{"compound": "Li2Fe2Cl7", "space_group": "C2/m, monoclinic", "method": "r²SCAN+U+rVV10", "largest on-site spin moment (sphere-integrated) [μ_B]": 3.71}
{"compound": "Ti4Nb3Sn", "space_group": "P4/mmm", "method": "r²SCAN", "largest on-site spin moment (sphere-integrated) [μ_B]": 0.81}
{"compound": "Rb3In3RuO8", "space_group": "R-3m, rhombohedral", "method": "r²SCAN", "largest on-site spin moment (sphere-integrated) [μ_B]": 1.26}
{"compound": "La2Mn3Si5", "space_group": "P-1, triclinic", "method": "r²SCAN", "largest on-site spin moment (sphere-integrated) [μ_B]": 3.18, "stabilization energy of the best altermagnetic state over the best competing magnetic state [meV per magnetic atom]": -74}
{"compound": "Sr3LaFe2O8", "space_group": "Amm2, orthorhombic", "method": "r²SCAN+U", "largest on-site spin moment (sphere-integrated) [μ_B]": 3.79}
{"compound": "Y3NiPt8", "space_group": "Cm, monoclinic", "method": "r²SCAN", "largest on-site spin moment (sphere-integrated) [μ_B]": 0.84}
{"compound": "ZrTi3S6", "space_group": "P-31c", "method": "r²SCAN", "largest on-site spin moment (sphere-integrated) [μ_B]": 0.60, "stabilization energy of the best altermagnetic state over the best competing magnetic state [meV per magnetic atom]": -3.8}
{"compound": "Ni2SiO4 spinel", "experimental value": "Ni2SiO4 (Pnma): ordered moment = 2.03 μB (for Ni, 2 K, neutron powder diffraction)", "method": "r²SCAN+U", "largest on-site spin moment (sphere-integrated) [μ_B]": 1.70, "stabilization energy of the best altermagnetic state over the best competing magnetic state [meV per magnetic atom]": -11}
{"compound": "KGdTeSe", "space_group": "R3m", "method": "r²SCAN+rVV10", "largest on-site spin moment (sphere-integrated) [μ_B]": 7.00}
{"compound": "Li2NiTiO4", "space_group": "P2/m, monoclinic", "method": "r²SCAN+U", "largest on-site spin moment (sphere-integrated) [μ_B]": 1.67}
{"compound": "BaNi3V2O8(OH)2", "space_group": "R-3m, rhombohedral", "method": "r²SCAN+U", "largest on-site spin moment (sphere-integrated) [μ_B]": 1.67}
{"compound": "Cm2Sn2O7", "space_group": "Fd-3m, cubic", "method": "r²SCAN", "largest on-site spin moment (sphere-integrated) [μ_B]": 6.35, "mean spin-splitting energy over the uppermost 1 eV of the occupied bands [eV]": 0.087, "mean spin-splitting energy over the first 1 eV of the unoccupied bands [eV]": 0.011, "stabilization energy of the best altermagnetic state over the best competing magnetic state [meV per magnetic atom]": -0.1}
{"compound": "ZrCo3Al2", "space_group": "P4/mmm", "method": "r²SCAN", "largest on-site spin moment (sphere-integrated) [μ_B]": 1.14}
{"compound": "K3NaOs2O9", "space_group": "P6_3/mmc, hexagonal", "method": "r²SCAN", "largest on-site spin moment (sphere-integrated) [μ_B]": 0.35, "stabilization energy of the best altermagnetic state over the best competing magnetic state [meV per magnetic atom]": -89}
{"compound": "Ba3SrIr2O9", "space_group": "C2/c, monoclinic", "method": "r²SCAN", "largest on-site spin moment (sphere-integrated) [μ_B]": 0.35, "stabilization energy of the best altermagnetic state over the best competing magnetic state [meV per magnetic atom]": -15}
{"compound": "V(CO3)2", "space_group": "I-42d, tetragonal", "method": "r²SCAN+U", "largest on-site spin moment (sphere-integrated) [μ_B]": 0.81, "mean spin-splitting energy over the uppermost 1 eV of the occupied bands [eV]": 0.011, "mean spin-splitting energy over the first 1 eV of the unoccupied bands [eV]": 0.008, "stabilization energy of the best altermagnetic state over the best competing magnetic state [meV per magnetic atom]": 0.0}